crystal; space group; system; method; result; lab value
Li2NdGa; Fm-3m; -; r²SCAN; "shear modulus μ 31.7 GPa; Young's modulus 77.5 GPa"; -
Li2Hf2As3; R-3m; -; r²SCAN; "shear modulus μ 54 GPa; Young's modulus 132 GPa"; -
PdSn4; Ccce; -; PBE; "shear modulus μ 21 GPa; Young's modulus 57 GPa"; -
ScAgSn; P63mc; -; r²SCAN; "shear modulus μ 42 GPa; Young's modulus 108 GPa"; -
Ce4AuN4Br3; Amm2; -; r²SCAN; "shear modulus μ 28 GPa; Young's modulus 70 GPa"; -
Ni2NbGe; Fm-3m; -; r²SCAN; "shear modulus μ 19 GPa; Young's modulus 55 GPa"; -
CrV3N4; P-6m2; no spin; PBE; "shear modulus μ 259 GPa; Young's modulus 619 GPa"; -
Cs2OsCl4F2; I4/mmm; -; r2SCAN+rVV10; "shear modulus μ 8 GPa; Young's modulus 21 GPa"; -
Li3Tc3Ir4Ag2; P-6m2; -; r²SCAN; "shear modulus μ 62 GPa; Young's modulus 163 GPa"; -
Na3Fe2N4; P-1; -; r²SCAN; "shear modulus μ 29 GPa; Young's modulus 74 GPa"; -
U2ZrSe3S3; P-62m; -; r²SCAN; "shear modulus μ 49 GPa; Young's modulus 127 GPa"; -
LaNi2Ge; P63/mmc; -; r²SCAN; "shear modulus μ 34 GPa; Young's modulus 91 GPa"; -
La3Cu2Br2; P-3m1; -; r²SCAN; "shear modulus μ 15 GPa; Young's modulus 40 GPa"; -
K2NaYF6; P21/c; -; r²SCAN; "shear modulus μ 18.2 GPa; Young's modulus 48 GPa"; -
V4IrGaC2; P-6m2; -; r²SCAN; "shear modulus μ 155 GPa; Young's modulus 381 GPa"; -
Li3Pt2Au7; P4/mmm; -; r²SCAN; shear modulus μ 44 GPa; -
cubic Laves phase ScNi2; -; -; PBE; "shear modulus μ 62.4 GPa; Young's modulus 163 GPa"; -
CaMg2N2; P-3m1; -; r²SCAN; "shear modulus μ 82 GPa; Young's modulus 198 GPa"; -
Ni3Pt3Ge2Si; P-62m; no spin; r²SCAN; "shear modulus μ 57 GPa; Young's modulus 157 GPa"; -
ScNi2As2; I4/mmm; -; r²SCAN; "shear modulus μ 35 GPa; Young's modulus 95 GPa"; -
Tl2PbZrS4; C2/c; -; r2SCAN+rVV10; "shear modulus μ 26 GPa; Young's modulus 65 GPa"; -
Cs2HgO2; I4/mmm; -; r2SCAN+rVV10; "shear modulus μ 10 GPa; Young's modulus 27 GPa"; -
trigonal Rb2GeF6; -; -; r²SCAN; "shear modulus μ 15 GPa; Young's modulus 39 GPa"; -
Hf3ZrOs5Sn; R-3m; -; r²SCAN; "shear modulus μ 129 GPa; Young's modulus 327 GPa"; -
Ti2CN; P4/mmm; -; r²SCAN; "shear modulus μ 214 GPa; Young's modulus 513 GPa"; Ti2CN (alloy, Fm-3m): Young's modulus = 430 GPa (sound velocity)
Au3Zn; I4/mcm; -; r²SCAN; "shear modulus μ 13 GPa; Young's modulus 39 GPa"; -
ScPt2Si; Cmcm; -; r²SCAN; "shear modulus μ 78 GPa; Young's modulus 206 GPa"; -
LaIrBH; P4/nmm; -; r²SCAN; "shear modulus μ 72 GPa; Young's modulus 179 GPa"; -
Mn2O3(OH); C2/m; -; r2SCAN+U; "shear modulus μ 92 GPa; Young's modulus 226 GPa"; -
Ce2B7C; P4bm; -; PBE; "shear modulus μ 183.5 GPa; Young's modulus 419 GPa"; -
V2O5; Pnma; -; r2SCAN+rVV10; "shear modulus μ 36 GPa; Young's modulus 88 GPa"; -
PbVO3; P4mm; -; r2SCAN+U; "shear modulus μ 45 GPa; Young's modulus 109 GPa"; -